Simulation summary

| compound | space group | system | theory | result | experiment |
|---|---|---|---|---|---|
| zircon-type ScVO₄ | - | start: r²SCAN | GW (G₀W₀@r2SCAN) | calculated electronic band gap 4.69 eV | optical gap = 3.49 eV (77 K, lowest band of the luminescence excitation spectrum) |
| YRhGa | Pnma | - | r²SCAN | transparency bandwidth above the lowest plasmon energy 9.76 eV; hyperbolic bandwidth 0.00 eV; perceptual lightness L* 78; minimum principal-axis plasma energy ħω_p,min 1.97 eV | - |
| RbH | Pm3̄m | - | r2SCAN+rVV10 | me* 0.41 mₑ | - |
| ScCrB₄ | P6/mmm | - | r²SCAN | largest atomic magnetic moment 1.90 Bohr magnetons; saturation magnetization 0.00 T; absolute spin polarisation at the Fermi level 0.0 %; energy of the lowest non-ferromagnetic order relative to the ferromagnetic state -73.1 meV per magnetic atom | - |
| LiCuGa₂Te₄ | I4̄ | - | HSE | formation energy per atom -0.58 eV/atom | - |
| FeTi₃Te₆ | P3̄1m | - | r²SCAN | net magnetic moment μ 0.19 Bohr magnetons per atom | - |
| Ta₂NbN₅ | Cmcm | - | HSE | calculated electronic band gap 2.04 eV | - |
| KZrO2 | R-3m | - | r²SCAN | density ρ 4.77 g cm⁻³; energy relative to the most stable decomposition products 189 meV/atom; atomization energy per atom 5.67 eV/atom; electronic DOS g(EF) 0.34 per eV per atom | - |
| LaHg2Zn2 | I4/mmm | - | GGA-PBEsol | mean atomic volume 21.5 Å³ per atom | - |
| SrZrO3 | Pnma | - | G₀W₀@r2SCAN | minimum direct G0W0 band gap (r2SCAN starting point) 5.94 eV; offset of the smallest direct gap above the band gap in G0W0 starting from r2SCAN 0.03 eV | - |
| ThHg | Pm3̄m | - | r²SCAN | density ρ 12.85 g cm⁻³; energy relative to the most stable decomposition products 49 meV/atom; atomization energy per atom 3.44 eV/atom; electronic DOS g(EF) 0.85 per eV per atom | - |
| KSbS₂ | P2₁/c | - | r2SCAN+rVV10 | energy relative to the most stable decomposition products 26 meV/atom | - |
| hexagonal Pd₂Ge | - | - | r²SCAN | integrated solar absorptance A_sol of an optically flat surface 43 %; quasi-static Q_LSPR (−ε1/ε2) at 633 nm 0.00; R at 633 nm 54 %; T_vis (daylight, 10 nm thick film) 18 %; reflectance difference between polarizations at 633 nm 1 points; average interband ε2 from 800 to 2500 nm 20.3 | - |
| Sc₂Be₂P₃ | R3̄m | - | r²SCAN | calculated electronic band gap 0.00 eV | - |
| Rb₂PtS | Cmcm | - | HSE | net magnetic moment μ 0.00 Bohr magnetons per atom | - |
| In2S3 | Fddd | - | r2SCAN+rVV10 | calculated electronic band gap 1.29 eV | In2S3 (β, I41/amd): band gap = 2.1 eV (indirect) |
| Si₇AsH₇ | P1 | - | HSE | calculated minimum direct band gap 2.69 eV | - |
| Y₃CuCl₃ | Pm3̄m | - | r2SCAN+rVV10 | net magnetic moment μ 0.00 Bohr magnetons per atom | - |
| TlNbOF₄ | Pmna | - | r2SCAN+rVV10 | density ρ 5.90 g cm⁻³; energy relative to the most stable decomposition products -7 meV/atom; atomization energy per atom 5.19 eV/atom | - |
| LiZr₂PTe₂ | R3̄m | - | isotropic Eliashberg theory in PBEsol | isotropic Eliashberg Tc 0.0 K | - |
| Cs₂BiNb₅O₁₅ | P4bm | - | HSE | calculated minimum direct band gap 4.64 eV; calculated band gap including spin-orbit coupling 4.53 eV; density ρ 5.90 g cm⁻³; energy relative to the most stable decomposition products 24 meV/atom | - |
| LiSc₂NiC₄ | Immm | - | r²SCAN | net magnetic moment μ 0.00 Bohr magnetons per atom | - |
| Au2Zn2Sb | I4/mmm | wavelength: 633, thickness: 10 | PBEsol, from the optical spectrum | intraband plasma frequency 6.79 eV | - |
| BaCuSbSe₃ | P2₁/m | - | HSE | mean atomic volume 27.3 Å³ per atom | - |